First-principles data

tetragonal zinc germanium arsenide (ZnGeAs2) in P-4m2
functional: SevenNet-0 (machine-learned potential)
elastic Debye temperature: 220.8 K
experiment: ZnGeAs2 (I-42d): Debye temperature 263 K (from elastic constants)

trigonal Al3NP2 in P3m1
functional: r2SCAN+rVV10
elastic Debye temperature: 598.8 K

Na4RuPtSb4 in C2/m
functional: PBE
elastic Debye temperature: 175.1 K

tetragonal Ag3Cl2Br in I4/mmm
functional: PBE
elastic Debye temperature: 128.1 K

cubic nickel (Ni) in Fm-3m
functional: PBE
elastic Debye temperature: 485.4 K
experiment: Debye temperature 450 K (face-centered cubic, calorimetric, low-temperature specific heat)

orthorhombic In3GaN4 in Amm2
functional: PET-OMat-S (machine-learned potential)
elastic Debye temperature: 420.7 K

cubic cobalt (Co) in Fm-3m
functional: PBE
elastic Debye temperature: 508.2 K
experiment: Debye temperature 410 K (cubic)

orthorhombic AgGaAsCl in I212121
functional: PBE
elastic Debye temperature: 188.6 K